Calculated properties

formula & symmetry & system & method & remark & result & observed \\
\hline
ZrTiN2 & #59 & - & r²SCAN & - & total EPC strength λ 0.976; 300 K electron mean free path 3.148 nm & - \\
HfTi2CuAu2Al3 & #38 & - & PBEsol & doubtful & total EPC strength λ 0.491; 300 K electron mean free path 2.437 nm & - \\
Sr2ScAlO6 & #225 & - & r²SCAN & - & total EPC strength λ 0.205; 300 K electron mean free path 5.357 nm & - \\
Heusler Rh2CuSn & #225 & - & r²SCAN & - & total EPC strength λ 0.104; 300 K electron mean free path 33.69 nm & - \\
TaNbCo6 & #225 & (110) plane strained biaxially by +1% & r²SCAN & - & total EPC strength λ 0.178; 300 K electron mean free path 12.78 nm & - \\
Mo2Pt3Ag3 & #38 & - & r²SCAN & doubtful & total EPC strength λ 0.876; 300 K electron mean free path 1.245 nm & - \\
CuS2 & Pnnm & - & PBEsol & - & total EPC strength λ 0.402; 300 K electron mean free path 6.600 nm & CuS2 (Pa-3): electron–phonon coupling constant = 0.47 (by McMillan's formula, from Tc and the Debye temperature) \\
HfTiN2 & Pmma & on the lattice of HfMoN2 & PBEsol & - & total EPC strength λ 0.501; 300 K electron mean free path 5.120 nm & - \\
TiWPtCu & #47 & - & r²SCAN & - & total EPC strength λ 0.451; 300 K electron mean free path 5.868 nm & - \\
Y2CuAl3 & #8 & - & r²SCAN & - & total EPC strength λ 0.428; 300 K electron mean free path 4.944 nm & - \\
NbW2MoB4 & #38 & - & r²SCAN & - & total EPC strength λ 0.453; 300 K electron mean free path 7.712 nm & - \\
SrPd2Al & #59 & - & r²SCAN & - & total EPC strength λ 0.213; 300 K electron mean free path 16.35 nm & - \\
Ta3Mo5 & Cmmm & - & r²SCAN & - & total EPC strength λ 0.236; 300 K electron mean free path 18.32 nm & - \\
TaMo2 & #67 & - & PBEsol & - & total EPC strength λ 0.308; 300 K electron mean free path 13.89 nm & - \\
RuSi (ruthenium monosilicide) & #14 & same cell size and shape as CoSi & r²SCAN & - & total EPC strength λ 0.290; 300 K electron mean free path 9.550 nm & - \\
MoTaNbAl9 & #42 & - & r²SCAN & - & total EPC strength λ 0.487; 300 K electron mean free path 4.547 nm & - \\
B19 VPt & - & - & r²SCAN & - & total EPC strength λ 0.726; 300 K electron mean free path 3.873 nm & - \\
TiPdAg2 & #59 & - & r²SCAN & - & total EPC strength λ 0.364; 300 K electron mean free path 5.319 nm & - \\
MgAuPtAl & #216 & same cell size and shape as MgRhPtAl & r²SCAN & - & total EPC strength λ 0.412; 300 K electron mean free path 19.90 nm & - \\
ZrTiSi2 & #31 & - & r²SCAN & - & total EPC strength λ 0.139; 300 K electron mean free path 15.19 nm & - \\
HfNi4Cu & F-43m & on the lattice of TaNi4Cu & r²SCAN & - & total EPC strength λ 0.171; 300 K electron mean free path 9.472 nm & - \\
RhCu3 & #47 & - & r²SCAN & - & total EPC strength λ 0.367; 300 K electron mean free path 7.690 nm & - \\
ZrRuNiZn & #216 & - & r²SCAN & - & total EPC strength λ 0.110; 300 K electron mean free path 18.54 nm & - \\
IrO2 (iridium dioxide) & #136 & -1% uniaxial deformation along [100] & PBEsol & - & total EPC strength λ 0.155; 300 K electron mean free path 16.49 nm & - \\
TaNiSi & #216 & - & r²SCAN & doubtful: two programs disagree under PBEsol & total EPC strength λ 1.205 & - \\
Y3HfO & #221 & - & r²SCAN & - & total EPC strength λ 0.538; 300 K electron mean free path 3.091 nm & - \\
TaAl & #65 & - & r²SCAN & - & total EPC strength λ 0.256; 300 K electron mean free path 15.71 nm & - \\
fcc palladium & - & +1.2% uniaxial deformation along [110] & r²SCAN & - & total EPC strength λ 0.392; 300 K electron mean free path 7.584 nm & - \\
W2Ru5Ag & Amm2 & - & r²SCAN & - & total EPC strength λ 0.386; 300 K electron mean free path 5.283 nm & - \\
La2Cu3Ge & Pmm2 & - & r²SCAN & - & total EPC strength λ 0.482; 300 K electron mean free path 4.665 nm & - \\
Ta3VC2Si2 & Pm & - & r²SCAN & - & total EPC strength λ 0.653; 300 K electron mean free path 4.077 nm & - \\
CoGe2 (cobalt digermanide) & #58 & - & r²SCAN & - & total EPC strength λ 0.516; 300 K electron mean free path 4.575 nm & - \\